Computed values

Experiment gives Zn2GeO4 (R-3) a band gap of 4.4 eV (powder, diffuse reflectance).
Task: estimate the evGW0 result for Zn2GeO4 [R-3, No. 148] (at the r²SCAN equilibrium geometry).
Answer: theoretical bandgap energy 5.3 eV

Measurements on Sr2ZnSn2OS6 (P-421m) find a band gap of 3.52 eV.
Task: estimate the PBE0 result for Sr2ZnSn2OS6 [P-421m, No. 113] (at the r²SCAN equilibrium geometry).
Answer: theoretical bandgap energy 3.8 eV

Q: What does PBE0 give for Li2WO3(TeO3) [P21/c] (on the r2SCAN structure)?
A: The theoretical bandgap energy is 5.7 eV.

When Ag2CrO4 (Pnma) is measured, the band gap is 1.75 eV (powder).
Task: estimate the DD-r²SCANH with spin-orbit coupling result for Ag2CrO4 (silver chromium oxide) [Pnma, No. 62] (at the r²SCAN equilibrium geometry).
Answer: theoretical bandgap energy 2.6 eV

Experimentally, MnFe2O4 (Fd-3m) has an optical gap of 1.5 eV (nanostructure, 6 nm, diffuse reflectance).
Q: What does r²SCANh give for spinel MnFe2O4?
A: The theoretical bandgap energy is 1.1 eV.

Q: What does B3LYP give for AlOCl [Pmmn, No. 59] (remark: it relaxed far from the starting structure)?
A: The theoretical bandgap energy is 7.5 eV.

As measured, RbBiGeS4 (monoclinic) has a band gap of 2.23 eV.
Task: estimate the HSE06, corrected for spin-orbit coupling result for RbBiGeS4 [P21/c, No. 14].
Answer: theoretical bandgap energy 2.5 eV

As measured, Cs2Hg6S7 (P42nm) has a band gap of 1.64 eV (direct).
Task: estimate the evGW0 result for Cs2Hg6S7 [P42nm] (on the r2SCAN+rVV10 structure).
Answer: theoretical bandgap energy 1.8 eV

Measurements on PbTe (Fm-3m) find a band gap of 0.31 eV (rock salt, 300 K).
Q: What does revTPSS give for rock-salt PbTe [Fm-3m]?
A: The theoretical bandgap energy is 0.8 eV.

When Cu3VS4 (P-43m) is measured, the band gap is 1.55 eV (powder, optical spectroscopy).
Q: What does HSE06 hybrid DFT give for sulvanite Cu3VS4 [P-43m, No. 215] (at the r²SCAN equilibrium geometry)?
A: The theoretical bandgap energy is 2.0 eV.

Experiment gives K4Ge(P2S6)2 (monoclinic) a band gap of 3.0 eV (single crystal).
Q: What does PBEsol with ACBN0's U's give for K4Ge(P2S6)2 [C2/c, No. 15] (r2SCAN+rVV10 optimized structure)?
A: The theoretical bandgap energy is 2.7 eV.

In experiments on CsInCl3 (I4/m), the optical gap is 3.0 eV (charge-ordered distorted double perovskite, 300 K, optical absorbance).
Task: estimate the revPBE+D3 result for CsInCl3 [I4/m].
Answer: theoretical bandgap energy 2.0 eV

Task: estimate the HSE06+D3 result for NaAlGe (sodium aluminum germanide) [P4/nmm, No. 129].
Answer: theoretical bandgap energy 0.0 eV

Q: What does BEEF-vdW give for YNiSb (yttrium nickel antimonide) [F-43m, No. 216]?
A: The theoretical bandgap energy is 0.3 eV.

Q: What does DD-r²SCANH with spin-orbit coupling give for CsSbSe2 [P21/c, No. 14] (r2SCAN+rVV10 optimized structure)?
A: The theoretical bandgap energy is 2.3 eV.

In experiments on CdTe (F-43m), the band gap is 1.47 eV (300 K).
Q: What does B3LYP give for zinc-blende CdTe [F-43m]?
A: The theoretical bandgap energy is 1.5 eV.